Simulation summary

HSE gives La7Bi3N2 (Cmmm) a calculated band gap E$_{g}$ of 0.00 eV.

HSE predicts that an In2 P1 Sb1(100) slab (#46) (10.9-Å-thick slab) has a calculated direct band gap of 1.158 eV.

OFR2 gives dicobalt boride (#140) a net magnetization of 0.75 Bohr magnetons per atom. As measured, it has a saturation moment per atom of 0.5222 μB (single crystal, easy-axis spontaneous magnetization from Arrott-Belov plots).

r²SCAN gives a neutral In vacancy (11-fold site) in Co1 In5 Yb1 (#123) (28-atom simulation cell) (remark: doubtful: the average over energy may be far from the value at the Fermi level itself, and can even change the other way) a density of states within about 0.4 eV of the Fermi energy of 1.565 states/eV per atom.